LDA predicts that an isolated sheet of TaSTe has a density of states within about 0.2 eV of the Fermi level of 0.713 states/eV per atom.

PET-OMat-S (machine-learned potential) gives Co$_{4}$AgAuZn$_{2}$ [P2/m] (1 + 1 superlattice) a shear modulus (Hill average) of 43.38 GPa and a Young's modulus (Hill average) of 117.7 GPa.

PBEsol gives KLaRu2O6 [P4/mmm] a lattice constant a of 3.949 Å, a lattice constant c of 7.640 Å, a density of 6.635 g/cm³, a mean distance to the nearest neighbour of 2.091 Å and a mean distance from Ru to its 6 nearest neighbours of 1.965 Å.

PBE predicts that TiWO4 [P-421m] (2 + 2 superlattice) has a volume of 11.2 Å³/atom.

PBEsol gives ordered LaTeBr$_{0.5}$Cl$_{0.5}$ [P2$_{1}$/c] (2 + 2 superlattice) a hole mass (harmonic mean over directions) of 0.553 m_e.

PBE gives ferroelectric LiNbO3 [R3c] a volume of 10.9 Å³/atom. In experiments on it, the volume is 10.62 Å³/atom (293 K, diffraction).

r²SCAN+rVV10 gives WMoSeSTe2 [P3m1] (1 + 1 superlattice) a hole mass (harmonic mean over directions) of 0.981 m_e.

LDA gives ordered Ba$_{0.5}$Sr$_{0.5}$HfO$_{3}$ [Fm$\bar{3}$m] an electron effective mass of 0.45 m_e.

PBE predicts that an isolated sheet of NbOS (two layers, turned 180°, O over S) has a computed band gap of 0.00 eV.

RPBE gives PdIr [P$\bar{6}$m2] (1 + 1 superlattice) a computed band gap of 0.00 eV.

PET-MAD-S 1.6 (machine-learned potential) predicts that ordered In$_{0.25}$Ga$_{0.25}$Al$_{0.5}$P [P$\bar{4}$m2] (3 + 3 superlattice) has a volume of 21.7 Å³/atom.

r2SCAN gives FePt2Ni [Pmmm] a density of states within about 0.4 eV of the Fermi level of 0.768 states/eV per atom, a spin polarisation near the Fermi level of -54.65 % and a largest spin moment on one atom of 3.283 μB.

PBEsol predicts that WC-type niobium(III) nitride has a density of states within about 0.4 eV of the Fermi level of 0.134 states/eV per atom.

PBEsol gives AgPb [P4/mmm] (3 + 3 superlattice) a density of states within about 0.4 eV of the Fermi level of 0.412 states/eV per atom, a Drude plasma energy (mean over directions) of 6.612 eV, a Drude plasma energy (in the basal plane) of 7.075 eV, a Drude plasma energy (along c) of 5.574 eV, a resistivity times mean free path, ρλ (mean over directions) of 11.90 10⁻¹⁶ Ω m² and a resistivity times mean free path, ρλ (in the basal plane) of 10.59 10⁻¹⁶ Ω m².

LDA predicts that Hf$_{2}$N (dihafnium nitride) [P4$_{2}$/mnm] (remark: doubtful: it includes the strain energy of another functional's geometry) has a formation energy of -1.55 eV/atom.

PBE predicts that a sheet of WTe2 (two layers, turned 180°, Te over a hollow) has an electron affinity of 3.57 eV.

WC gives Cu6GaSn [P-6m2] (1 + 1 superlattice) a density of states within about 0.4 eV of the Fermi level of 0.297 states/eV per atom.

PBE+D3 predicts that an isolated sheet of ordered In$_{0.5}$Ga$_{0.5}$S (two layers, turned 180°, S over Ga) has a binding energy of the two layers of 0.259 J/m².

r²SCAN+D3(BJ) gives TiMoSSe2Te [Pm] (1 + 1 superlattice) a density of states within about 0.4 eV of the Fermi level of 0.302 states/eV per atom.

MACE-MPA-0 (machine-learned potential) predicts that Co$_{3}$Ni$_{3}$N$_{2}$ [P321] (1 + 1 superlattice) has a shear modulus (Hill average) of 65.28 GPa, a Young's modulus (Hill average) of 175.1 GPa, a highest zone-centre vibration of the computed cell of 444.0 cm⁻¹, a Poisson's ratio (Hill average) of 0.341, a longitudinal speed of sound in a polycrystal of 5.687 km/s and a transverse speed of sound in a polycrystal of 2.794 km/s.

PBEsol+SOC gives ordered MgTe$_{0.5}$Se$_{0.5}$ [P4/mmm] (1 + 1 superlattice) a hole mass (harmonic mean over directions) of 0.289 m_e.

HSE06 predicts that ScTaO$_{4}$ (scandium orthotantalate) [Cmmm] has a computed band gap of 4.04 eV.

PBE+rVV10L predicts that AlAsS$_{2}$Se$_{2}$ [P$\bar{4}$] has an electron effective mass of 0.69 m_e.

PBEsol gives SnMgSi$_{2}$N$_{4}$ [Cm] an electron effective mass of 0.55 m_e.